cubic Ba2YbTaO6 [Fm-3m, No. 225] by r²SCAN+D3 → magnetization M 0.10 μB/atom
monoclinic Li2In2GeS6 [Cc, No. 9] by PBE0 → length of lattice vector a 12.300 Å, b 7.179 Å, length of lattice vector c 12.244 Å, beta 109.97 °; vs expt.: a = 12.165, b = 7.084, c = 12.131 Å (single crystal, 296 K, single-crystal diffraction, on the paper's own axes)
rock-salt NaCl [Fm-3m] by GGA-PBEsol (remark: without LO-TO splitting) → highest phonon wavenumber at q = 0 (without LO–TO splitting) 166 1/cm; vs expt.: NaCl (Fm-3m): highest zone-centre phonon 164 cm⁻¹ (film, far-infrared transmission)
tetragonal Na3PS4 by HSE06+D3 → length of lattice vector a 6.761 Å, length of lattice vector c 6.899 Å; vs expt.: a = 6.952, c = 7.076 Å (tetragonal, diffraction)
rhombohedral GdFe3(BO3)4 [R32, No. 155] by HSE06+D3 → G_iso 60.7 GPa, effective isotropic Young modulus Y 164 GPa, isotropic Poisson's ratio 0.354, C11 350 GPa, C12 197 GPa, C13 114 GPa
fcc Au by rev-vdW-DF2 → G_iso 20.2 GPa, effective isotropic Young modulus Y 58.2 GPa, isotropic Poisson's ratio 0.437, C11 168 GPa, C12 146 GPa, C13 146 GPa; vs expt.: shear modulus 27 GPa (fcc), Young's modulus 77 GPa (293 K), Poisson's ratio 0.42, C11 192.9 GPa (fcc, single crystal, 298 K), C12 163.8 GPa (fcc, single crystal, 298 K, adiabatic)
GaNb4S8 [F-43m] by OFR2 → spin moment of niobium 0.00 Bohr magnetons
Cu2O(SO4) [C2/m] by optB86b-vdW → length of lattice vector a 9.349 Å, b 6.343 Å, length of lattice vector c 7.669 Å, beta 122.19 °; vs expt.: a = 9.355, b = 6.312, c = 7.628 Å (monoclinic dolerophanite, C2/m setting, x-ray diffraction, on the paper's own axes)
CsLu7Se11 [Cmce], on the r2SCAN+rVV10 structure by CAM-B3LYP → calculated E_gap 4.92 eV
orthorhombic CsLiSO4 [Pnma, No. 62] by PBE0 → length of lattice vector a 8.839 Å, b 5.471 Å, length of lattice vector c 9.589 Å; vs expt.: a = 8.809, b = 5.449, c = 9.444 Å (diffraction, on the paper's own axes)
beta-Nb3Br8 by r²SCANh → calculated lowest direct bandgap 1.31 eV; vs expt.: optical gap 0.37 eV (layer-dimerized low-temperature phase, single crystal, FTIR transmission spectroscopy)
α-MnAs by r²SCANh → length of lattice vector a 3.785 Å, length of lattice vector c 5.921 Å; vs expt.: a = 3.717, c = 5.705 Å (hexagonal NiAs-type (alpha), single crystal, 298 K, single-crystal X-ray diffraction)
tetragonal USi2 by r²SCAN+D3 → cell volume per atom 18.4 Å^3/atom; vs expt.: volume 18.14 Å³/atom (diffraction)
η-TiNi3 by PET-OMat (a learned potential that was trained on PBE), at its own relaxed structure and not DFT's → cell volume per atom 11.7 Å^3/atom; vs expt.: volume 11.67 Å³/atom (diffraction)
MoPt2-type VPt2 [Immm, No. 71] by PET-OMATPES (a learned potential that was trained on r²SCAN), at its own relaxed structure and not DFT's → cell volume per atom 14.4 Å^3/atom; vs expt.: volume 14.39 Å³/atom (diffraction)
SmScO3 [Pnma] by revTPSS → E_f -3.56 eV per atom